Computed values

When TiPN₃ (space group Cc) is calculated with DD-r2SCANH, the excess of the least direct gap over the band gap by DD-r2SCANH is 0.04 eV. When La₃TiAs₅ (space group P6₃/mcm) is calculated with r2SCAN+rVV10, the density is 6.72 g/cm³, the energy above competing phases is 6 meV/atom, the cohesive energy is 5.12 eV/atom and the states at Fermi level is 0.23 per eV per atom. We ran r2SCAN meta-GGA on Ta₂O₃BrCl₃ (space group C2/m) and found that its electronic permittivity is 3.82. We ran r2SCAN+rVV10 on Ca(ClO₂)₂ (calcium chlorite) (space group P1̄) and found that its static dielectric constant is 8. We ran r2SCAN+rVV10, averaged at 300 K on CdSb2S3I2 (space group C2/m) and found that its mean hole mass is 0.78 mₑ. We ran r2SCAN meta-GGA on Na₃Li₂Ir₃N₃ (space group P6̄2m) and found that its volume is 16 Å³/atom. We ran r2SCAN meta-GGA on matlockite-type strontium bromide fluoride and found that its rise of pressure for each kelvin at fixed volume and 300 K by r2SCAN is 2.66 MPa/K. We ran DFT (PBEsol) on lanarkite-type lead oxymolybdate and found that its magnetic moment is 0.0 μB/atom. We ran r2SCAN meta-GGA on Cs₂Mg(CO₃)₂ (space group R3̄m) and found that its volume is 16 Å³/atom. We ran r2SCAN meta-GGA on K₂LiAlF₆ (space group P3̄m1) and found that its magnetic moment is 0.0 μB/atom. When HfRuBe₂ (space group Fm3̄m) is calculated with a learned potential, which relaxed it where DFT didn't, the volume, as a learned potential alone relaxes it is 12.49 Å³ per atom, the formation energy, as a learned potential alone relaxes it is -0.243 eV per atom and the energy above rivals, as a learned potential alone relaxes it is 326 meV per atom. When zinc-blende CdSe (space group F-43m) is calculated with r2SCAN+D4, the electron effective mass is 0.11 m_e. As measured, CdSe (F-43m) has an electron mass of 0.119 m_e (film, doped, 10.5 nm, 4.2 K, cyclotron resonance). When Cs2Be2O3 (space group P21/c) is calculated with r2SCAN+rVV10, the density is 3.95 g/cm³, the energy above competing phases is 45 meV/atom and the cohesive energy is 4.84 eV/atom. When Mg3Pd (space group P63/mmc) is calculated with r2SCAN, from the optical spectrum, the plasma energy of the free electrons is 6.81 eV. When KAg2SbS4 (space group I-42m) is calculated with r2SCAN meta-GGA, the volume is 25 Å³/atom. Experiment gives it a volume of 25.01 Å³/atom (diffraction). We ran strained cells' levels (r2SCAN, without spin-orbit coupling) on ZnBe₄S₅ (space group Imm2) (temperature: 900, bands: hse06, carriers: holes, doping: 19) and found that its holes' deformation potential is 3.3 eV.